compound; symmetry; case; theory; remark; result; experimental value
CdZnSSe; P-4m2; -; GW (G0W0@HSE06); -; "calculated largest energy gap near the Fermi level 2.289 eV; calculated E_gap (HOMO-LUMO) 2.289 eV"; Cd0.5Zn0.5S0.5Se0.5 (wurtzite, P63mc): band gap 2.43 eV (film, 300 K, optical transmission)
chalcostibite CuSbS2; Pnma; Si substituting for S (3-fold site), 1 in 16; hybrid DFT (HSE06); -; "calculated largest energy gap near the Fermi level 0.591 eV; calculated E_gap (HOMO-LUMO) 0.023 eV"; undoped CuSbS2 (Pnma): band gap 1.5 eV (approximate)
CaLiN; P4_2/mmc; neutral Ca-site vacancy (VCa), 24-atom host supercell; DFT (r2SCAN); -; "calculated largest energy gap near the Fermi level 1.058 eV; calculated E_gap (HOMO-LUMO) 0.000 eV"; -
MnRb4Br6; R-3c; neutral Rb-site vacancy (VRb) (8-fold site), 44-atom host supercell; r2SCAN+rVV10; -; "calculated largest energy gap near the Fermi level 3.060 eV; calculated E_gap (HOMO-LUMO) 0.000 eV"; -
A-type Y2O3; P-3m1; Ta atom occupying an Y lattice site (TaY), 1 out of 18; hybrid DFT (HSE06); -; "calculated largest energy gap near the Fermi level 3.285 eV; calculated E_gap (HOMO-LUMO) 0.644 eV; net spin magnetic moment per cell 2 Bohr magnetons; largest single-site spin moment (m_max) 1.216 Bohr magnetons"; undoped Y2O3 (cubic, Ia-3): band gap 5.6 eV
ordered CdS0.625Se0.125Te0.25; Pmm2; neutral Cd-site vacancy (VCd) (site 1 of 6), 32-atom host supercell; r2SCAN+D4; doubtful: the moment doesn't fit the electron count, so bands are partly filled on this k-mesh; "calculated largest energy gap near the Fermi level 1.075 eV; calculated E_gap (HOMO-LUMO) 0.000 eV"; -
wurtz-kesterite ZnCu2SiS4; -; Bi atom occupying a Si lattice site (BiSi), 1 out of 4; r2SCAN+D3(BJ)-ATM; -; "calculated largest energy gap near the Fermi level 1.800 eV; calculated E_gap (HOMO-LUMO) 0.095 eV"; undoped ZnCu2SiS4 (α, orthorhombic): band gap 3.25 eV
ScMgNO; P4/mmm; neutral O-site vacancy (VO), 32-atom host supercell; hybrid DFT (HSE06); doubtful; calculated largest energy gap near the Fermi level 0.909 eV; -
KAgZrF6; P312; -; HSEsol; -; "calculated largest energy gap near the Fermi level 5.412 eV; calculated E_gap (HOMO-LUMO) 5.412 eV"; -
ZnO; I4cm; Ga atom occupying a Zn lattice site (GaZn), 1 out of 16; OFR2; -; "calculated largest energy gap near the Fermi level 0.829 eV; calculated E_gap (HOMO-LUMO) 0.000 eV"; undoped ZnO (P63mc): band gap 3.37 eV (powder, 10 K, photoluminescence)
ordered Mg0.5Cd0.5In2O4; R3m; -; DFT (r2SCAN); -; "calculated largest energy gap near the Fermi level 1.152 eV; calculated E_gap (HOMO-LUMO) 1.152 eV"; -
InNiZrLi; F-43m; neutral Ni-site vacancy (VNi), 32-atom host supercell; hybrid DFT (HSE06); -; "calculated largest energy gap near the Fermi level 0.482 eV; calculated E_gap (HOMO-LUMO) 0.482 eV"; -
SiC; P3m1; Li substituting for Si (site 5 of 5), 1 in 35; hybrid DFT (HSE06); doubtful; calculated largest energy gap near the Fermi level 1.208 eV; undoped SiC (hexagonal, P63mc): band gap 2.86 eV (single crystal, 300 K, indirect, optical absorption)
SrLaAgSe3; C2/m; -; hybrid DFT (HSE06); -; "calculated largest energy gap near the Fermi level 1.637 eV; calculated E_gap (HOMO-LUMO) 1.637 eV"; -
ordered Mg0.5Cd0.5I2; R-3m; In atom occupying a Cd lattice site (InCd), 1 out of 4; HSE06+D3(BJ); doubtful; calculated largest energy gap near the Fermi level 1.398 eV; -
wolframite-type NbScO4; P2/c; Fe atom occupying a Nb lattice site (FeNb), 1 out of 4; hybrid DFT (HSE06); -; "calculated largest energy gap near the Fermi level 2.738 eV; calculated E_gap (HOMO-LUMO) 2.738 eV; net spin magnetic moment per cell 3 Bohr magnetons; largest single-site spin moment (m_max) 2.559 Bohr magnetons"; undoped NbScO4 (monoclinic wolframite-type, P2/c): band gap 4.8 eV (powder, UV-vis diffuse reflectance)